{"compound": "La2Bi4O9", "space_group": "C2", "method": "r2SCANh", "high-frequency dielectric constant": 5.18, "lowest optical phonon frequency at Γ [1/cm]": 60, "highest Γ-point phonon frequency including LO–TO splitting [1/cm]": 618}
{"compound": "Zn(N3)2", "space_group": "C2", "method": "r2SCANh", "high-frequency dielectric constant": 2.82, "lowest optical phonon frequency at Γ [1/cm]": 53, "highest Γ-point phonon frequency including LO–TO splitting [1/cm]": 2330}
{"compound": "Dy2MgTiO6", "space_group": "P21/c", "method": "r²SCAN", "high-frequency dielectric constant": 4.49}
{"compound": "Ti3SnO8", "space_group": "P2", "method": "r2SCANh", "high-frequency dielectric constant": 5.47, "lowest optical phonon frequency at Γ [1/cm]": 138, "highest Γ-point phonon frequency including LO–TO splitting [1/cm]": 848}
{"compound": "Pb3Tb14Se24", "space_group": "C2", "method": "r²SCAN", "high-frequency dielectric constant": 9.45}
{"compound": "WSb14O24", "space_group": "P1", "method": "r2SCANh", "high-frequency dielectric constant": 3.84, "lowest optical phonon frequency at Γ [1/cm]": 25, "highest Γ-point phonon frequency including LO–TO splitting [1/cm]": 996}
{"compound": "LiBiO3", "space_group": "Pccn", "method": "r2SCANh", "high-frequency dielectric constant": 5.03, "lowest optical phonon frequency at Γ [1/cm]": 51, "highest Γ-point phonon frequency including LO–TO splitting [1/cm]": 692}
{"compound": "Li3V4O12", "space_group": "P1", "method": "HSE06, on the structure from r2SCAN", "high-frequency dielectric constant": 5.17}
{"compound": "LiZnBO3", "space_group": "Cc", "method": "r2SCANh", "high-frequency dielectric constant": 2.87, "lowest optical phonon frequency at Γ [1/cm]": 107, "highest Γ-point phonon frequency including LO–TO splitting [1/cm]": 1446}
{"compound": "Pr2Ti2O5S2", "space_group": "I4/mmm", "method": "r2SCANh", "high-frequency dielectric constant": 5.76, "lowest optical phonon frequency at Γ [1/cm]": 47, "highest Γ-point phonon frequency including LO–TO splitting [1/cm]": 1051}
{"compound": "Rb2Ta4O11", "space_group": "R-3c", "method": "r2SCANh", "high-frequency dielectric constant": 4.73, "lowest optical phonon frequency at Γ [1/cm]": 66, "highest Γ-point phonon frequency including LO–TO splitting [1/cm]": 913}
{"compound": "TlPbCuAs2S5", "space_group": "P-1", "method": "r2SCANh", "high-frequency dielectric constant": 7.48, "lowest optical phonon frequency at Γ [1/cm]": 21, "highest Γ-point phonon frequency including LO–TO splitting [1/cm]": 391}
{"compound": "Zn2WO4", "space_group": "C2/c", "method": "r2SCAN+U", "high-frequency dielectric constant": 6.33, "lowest optical phonon frequency [1/cm]": 72, "highest Γ-point phonon frequency including LO–TO splitting [1/cm]": 878, "largest principal refractive index": 2.66, "maximum principal value of the tungsten Born effective charge tensor [e]": 8.04}
{"compound": "Sb2TeS2", "space_group": "R3m", "method": "r²SCAN", "high-frequency dielectric constant": 20.58}
{"compound": "Cu2ZnGeSe2S2", "space_group": "Pmn21", "method": "r2SCANh", "high-frequency dielectric constant": 7.45, "lowest optical phonon frequency at Γ [1/cm]": 58, "highest Γ-point phonon frequency including LO–TO splitting [1/cm]": 390}
{"compound": "AlTa2O6", "space_group": "Cmmm", "method": "r²SCAN", "high-frequency dielectric constant": 8.35, "lowest optical phonon frequency at Γ [1/cm]": 59, "highest Γ-point phonon frequency including LO–TO splitting [1/cm]": 883}
{"compound": "ilmenite NiTiO3", "method": "HSE06, on the structure from r2SCAN+U", "high-frequency dielectric constant": 5.15}
{"compound": "HfSiO4", "space_group": "I41/amd", "experiment": "HfSiO4 (phase not stated): electronic permittivity = 3.8", "method": "GGA-PBEsol", "high-frequency dielectric constant": 4.00, "lowest optical phonon frequency at Γ [1/cm]": 135, "highest Γ-point phonon frequency including LO–TO splitting [1/cm]": 1084}
{"compound": "wolframite-type MnMoO4", "space_group": "P2/c", "method": "HSE06, on the structure from r2SCAN+U", "high-frequency dielectric constant": 5.53}
{"compound": "Ba4CaCu2V4F28", "space_group": "C2", "method": "HSE06, on the structure from r2SCAN+U", "high-frequency dielectric constant": 2.38}
{"compound": "ZnGa2O4 spinel", "experiment": "electronic permittivity = 3.78 (single crystal, infrared ellipsometry)", "method": "r2SCAN0", "high-frequency dielectric constant": 3.47, "lowest optical phonon frequency at Γ [1/cm]": 140, "highest Γ-point phonon frequency including LO–TO splitting [1/cm]": 746}
{"compound": "InVO4", "space_group": "Cmcm", "method": "HSE", "high-frequency dielectric constant": 3.64, "lowest optical phonon frequency at Γ [1/cm]": 110, "highest Γ-point phonon frequency including LO–TO splitting [1/cm]": 1048}
{"compound": "Ag3Cu3P2S8", "space_group": "P1", "method": "r2SCANh", "high-frequency dielectric constant": 6.68, "lowest optical phonon frequency at Γ [1/cm]": 34, "highest Γ-point phonon frequency including LO–TO splitting [1/cm]": 549}
{"compound": "CdZnTe2", "space_group": "I-42d", "method": "r²SCAN", "high-frequency dielectric constant": 7.70}